formula	symmetry	method	remark	result	measured
Y15ThN16	Im-3m	r2SCAN	-	ρ_calc 6.25 g/cc; energy relative to the most stable decomposition products -2 meV per atom; cohesive energy (E_coh) 6.46 eV per atom; Fermi-level density of states 0.08 per eV per atom	-
ScWMo2	P4/nmm	PBEsol	-	formation energy from the elements 0.00 eV per atom	-
PtSi2	Fm-3m	r2SCAN	-	formation energy from the elements -0.43 eV per atom	-
Mg2PtGa3	Cmcm	r2SCAN	-	V/N 16.8 A^3/atom	-
Mg5O4(OH)F	P-3m1	HSE06	-	theoretical band gap Eg 2.93 eV	-
1T-TiSeS	P3m1	r2SCAN+rVV10	-	V/N 20.7 A^3/atom	-
Si2O3S	C2/m	r2SCAN+rVV10	-	bulk modulus 19 GPa	-
ordered Mg0.75Zn0.25Te	I-42m	r2SCAN+rVV10	-	net spin moment 0.00 Bohr magnetons per atom	-
AlPoI	Pnma	G₀W₀@r2SCAN (with r2SCAN's spin-orbit coupling added)	-	theoretical smallest direct gap from G0W0 with spin-orbit coupling 2.74 eV; theoretical energy of the minimum direct gap above Eg in G₀W₀ with SO coupling 0.00 eV	-
Zr4Hg2C3	P-3m1	r2SCAN	-	shear modulus G 68 GPa; Young's modulus (Y) 176 GPa	-
Ruddlesden-Popper Ba2ZrO4	I4/mmm	HSE06	-	theoretical band gap Eg 4.61 eV	-
CsNaLi6Si8O20	C2/m	r2SCAN+rVV10	-	V/N 13.0 A^3/atom	-
pseudobrookite-type ferrous dititanate	-	r2SCAN+U	-	bulk modulus 185 GPa	-
Cs2InIrTe2Se2	R-3m	r2SCAN+rVV10	-	V/N 30.3 A^3/atom	-
ordered Hf0.5Ti0.5O2	C2/c	r2SCAN	-	bulk modulus 233 GPa	Hf0.5Ti0.5O2 (columbite-type (alpha-PbO2), disordered cations, Pbcn): bulk modulus 147 GPa (ceramic, 300 K, high-pressure x-ray diffraction)
Cu2HgGeTeS3	Cm	a search for surface states (r2SCAN)	a learned potential puts a cut that couldn't be used 0.06 J/m² lower; a narrow gap among heavy atoms, without spin-orbit coupling	theoretical intrusion of empty surface bands into the bulk gap 0.00 eV; theoretical in-gap extent of occupied surface states above the bulk VBM 0.03 eV; theoretical total in-gap energy width of surface states 0.03 eV	-